C4H4N4Cl2 (P21/c): calculated and measured properties

Volume. Calculations give 11.34 Å³/atom with r2SCAN+rVV10. Measurements give 11.97 Å³/atom (293 K, diffraction).